{"formula": "CaF2-type nickel disilicide", "case": "(111) face, 9.3 Å thick layer", "xc": "DFT (PBEsol)", "γ_surf [J m⁻²]": 1.21}
{"formula": "PtNiAl2", "sg": "Pmn21", "case": "(100) face, 4.1 Å thick layer", "xc": "DFT (PBE)", "γ_surf [J m⁻²]": 1.64}
{"formula": "ordered CsCl0.5Br0.5", "sg": "R-3m", "xc": "DFT (PBEsol)", "remark": "doubtful", "hole effective mass (harmonic mean over directions) [m_0]": 2.250}
{"formula": "ordered AlTe0.5Se0.5", "case": "substitutional bismuth on the selenium site (BiSe) in a sheet, substituted fraction x = 1/12", "xc": "PBE+D3", "remark": "doubtful", "ionisation energy [eV]": 5.24}
{"formula": "silver indium sulfide (AgInS2)", "sg": "R-3m", "case": "(11-20) face, 3.8 Å thick layer", "xc": "DFT-LDA", "remark": "doubtful: it includes the strain energy of another functional's geometry", "γ_surf [J m⁻²]": 0.33}
{"formula": "Ag2CuSn", "sg": "P21/m", "case": "(010) surface, 6.8 Å film", "xc": "DFT (PBEsol)", "γ_surf [J m⁻²]": 0.86}
{"formula": "PdAl2", "case": "(111) film, about 14 Å thick", "xc": "DFT (PBEsol)", "remark": "doubtful", "D(E) averaged from about 0.2 eV below to about 0.2 eV above EF [states/eV per atom]": 0.408}
{"formula": "distrontium cuprate (Sr2CuO3)", "sg": "Immm", "xc": "DFT (PBEsol)", "mean atomic volume [Å3/atom]": 14.2, "lab value": "volume 14.54 Å³/atom (diffraction)"}
{"formula": "rock-salt lead selenide", "sg": "Fm-3m", "case": "(001) face, 12.2 Å thick layer", "xc": "DFT-LDA", "CBM depth below vacuum [eV]": 3.88, "lab value": "PbSe (Fm-3m): electron affinity 4.2 eV"}
{"formula": "TiNbCo4", "sg": "F-43m", "case": "substitutional nickel on the cobalt site (NiCo), substituted fraction x = 1/16", "xc": "r2SCAN+rVV10", "remark": "doubtful", "net spin magnetization integrated over the cell [Bohr magnetons]": 19.45}
{"formula": "Na4HgP2", "sg": "R-3m", "case": "neutral P interstitial, 28-atom cell", "xc": "DFT (r2SCAN)", "net spin magnetization integrated over the cell [Bohr magnetons]": 1, "maximum spin magnetic moment on a single atom [Bohr magnetons]": 0.196}
{"formula": "Sb2InP3", "sg": "P-6m2", "xc": "DFT (PBEsol)", "E_f [eV atom⁻¹]": 0.20}